Compound & Symmetry & Theory & Calculated bandgap energy [eV] & observed \\
\hline
Ca$_{6}$MgCu$_{22}$ & Fm$\bar{3}$m & BEEF-vdW & 0.00 & - \\
ThCu$_{4}$In & F$\bar{4}$3m & r2SCAN & 0.00 & - \\
Ni$_{5}$OF$_{8}$ & C2/m & r2SCAN+U & 4.56 & - \\
Al$_{4}$Sb$_{2}$Te$_{2}$Se & Cm & HSE06 & 2.21 & - \\
1T-MnO$_{2}$ & - & r2SCANh & 3.26 & MnO2 (β): band gap 0.26 eV (thermal gap from intrinsic conduction, intrinsic conductivity vs temperature) \\
Mn$_{2}$FeVN$_{4}$ & P4/mmm & HSE06 & 0.00 & - \\
Ba$_{2}$CaH$_{6}$ & Pnma & HSE06 & 3.55 & - \\
Ca3Cu4WO8 & R-3m & HSE06 & 2.22 & - \\
YN & P6$_{3}$/mmc & HSE06 & 1.69 & YN (Fm-3m): band gap 1.5 eV \\
MoSb$_{12}$As$_{11}$Te$_{35}$I & Pm & HSE06 & 0.00 & - \\
Sn$_{12}$Ge$_{11}$TeO$_{48}$ & P1 & B3LYP & 1.84 & - \\
BaB$_{38}$N$_{38}$ & P$\bar{1}$ & r2SCAN+rVV10 & 0.35 & - \\
Ag$_{2}$InAlTe$_{4}$ & I$\bar{4}$ & G0W0 with spin-orbit coupling & 1.46 & - \\
Ca$_{12}$Ga$_{8}$Al$_{3}$SbSi$_{12}$N$_{36}$ & P1 & r2SCAN & 2.63 & - \\
YPa$_{3}$N$_{6}$ & Ia$\bar{3}$ & HSE06 & 2.11 & - \\
CsGaSe$_{2}$-mC16 & - & HSE06 & 3.54 & - \\
tetragonal OS$_2$SeSi$_2$ & P-4n2 & HSE06 & 3.45 & - \\
anticotunnite Mg$_{2}$Ge & - & HSE06 & 0.00 & Mg2Ge (Fm-3m): band gap 0.57 eV (optical indirect gap) \\
LuTi$_{5}$Pt$_{5}$AuGe$_{6}$ & Cm & r2SCAN & 1.10 & - \\
BaCa(O$_{2}$)$_{2}$ & C2/m & HSE06 & 4.11 & - \\
Ga$_{16}$Al$_{15}$Si$_{2}$As$_{31}$ & R3m & r2SCANh & 0.79 & - \\
Cu$_{2}$AlBS$_{4}$ & I$\bar{4}$ & HSE06 & 3.02 & - \\
Hf$_{2}$GeTe$_{2}$ & Pnma & HSE06 & 0.00 & - \\
Rb2Cr4O7 & P21/m & HSE06 & 3.98 & - \\
Ta4Nb3Te14 & P3 & r2SCAN+rVV10 & 0.00 & - \\
sulvanite-type Cu$_{3}$VTe$_{4}$ & - & HSE06 & 1.15 & - \\
KAgSc$_{2}$V$_{4}$O$_{14}$ & Pc & HSE06 & 4.46 & - \\
CsRbTlAlO$_{4}$ & I$\bar{4}$ & r2SCAN & 2.31 & - \\
K$_{2}$BaAu$_{4}$ & R$\bar{3}$m & r2SCAN & 0.00 & - \\
MgIr$_{2}$O$_{4}$ & Fd$\bar{3}$m & HSE06 & 2.92 & - \\
Zr$_{5}$W$_{3}$Re$_{4}$Si$_{6}$ & Amm2 & r2SCAN & 0.00 & - \\
Li$_{2}$Ca$_{2}$SiTe & Pmc2$_{1}$ & G0W0 with spin-orbit coupling & 0.87 & - \\